First-principles data

LDA predicts that MnOF in Pnma, #62 has a net magnetic moment μ of 1.33 μB/atom. PBEsol predicts that the (110) facet of L10 MnGa in P4/mmm, #123 (3.8 Å film) has a net magnetic moment μ of 1.61 μB/atom. MACE-MPA-0 (machine-learned potential) predicts that the (11$\bar{2}$0) facet of ordered ZnS$_{0.5}$Se$_{0.5}$ in R3m, #160 (7.9 Å film) has a surface formation energy of 0.34 J/m2. MACE-MPA-0 (machine-learned potential) gives Ga$_{3}$Sc$_{2}$AlN$_{6}$ in P31m, #157 a frequency of the lowest Γ-point optical mode (negative values denote imaginary frequencies) of 139.9 cm⁻¹. SevenNet-0 (machine-learned potential) predicts that Cu$_{2}$ScGaO$_{4}$ in P$\bar{3}$m1, #164 has a formation energy per atom of -1.86 eV atom⁻¹. LDA gives the (111) facet of ordered Mg$_{0.75}$Cd$_{0.25}$ in Pm$\bar{3}$m, #221 (5.0 Å film) a ⟨d$_{NN}$⟩ of 3.059 Å, a film thickness t from the outermost nuclear positions of 2.656 Å and a minimum interatomic distance of 3.055 Å. PBE predicts that β-gallium(III) oxide in C2/m, #12 has an average volume per atom of 11.0 Å³ per atom. As measured, it has a volume of 10.44 Å³/atom (273 K, diffraction). LDA gives the neutral Va$_\text{Ge}$ defect in copper zinc germanium selenide in I$\bar{4}$, #82 (32-atom cell, from the pure elements) a defect formation enthalpy ΔH$_{f}$ of 2.28 eV. PBEsol predicts that Ti$_{2}$TaCo$_{6}$Al$_{3}$ in Pmm2, #25 has an average volume per atom of 12.4 Å³ per atom. LDA predicts that the Bi$_\text{Se}$ defect (site 1 of 3) in ordered InSe$_{0.75}$S$_{0.25}$ in P3m1, #156 (1 in 12) (remark: doubtful: it includes the strain energy of another functional's geometry) has a substitution energy E$_{sub}$ of 1.98 eV. SevenNet-l3i5 (machine-learned potential) predicts that a neutral Ti interstitial in TiWN in P31m (27-atom cell, from the pure elements) has a defect formation enthalpy ΔH$_{f}$ of 3.90 eV. PBE gives the neutral Ge$_\text{Sn}$ defect in ordered Sn$_{0.25}$Ge$_{0.75}$ in P$\bar{4}$m2, #115 (32-atom cell, Sn-rich) a defect formation enthalpy ΔH$_{f}$ of -0.13 eV. HSE06 predicts that the Pb$_\text{Na}$ defect in NaIO$_{2}$F$_{2}$ in Cmcm, #63 (1 in 4) (remark: doubtful: a missing or small moment may come from starting with too little spin, or none) has a calculated largest spacing between adjacent energy levels near the Fermi level of 3.310 eV, a calculated energy separation between the highest filled and lowest empty states of 0.000 eV, a total spin moment per cell of 0.000 μB and a largest on-site spin moment of 0.000 μB. PBE+D3(BJ) gives CuGaBr$_{4}$ in C2/m, #12 an average volume per atom of 24.8 Å³ per atom. PBEsol gives the (100) surface of GdCuAl3 in I4mm (8.3 Å film) a surface formation energy of 1.52 J/m2. SevenNet-l3i5 (machine-learned potential) predicts that the (110) facet of D03-ordered triiron aluminide (4.1 Å film) has a surface formation energy of 1.87 J/m2.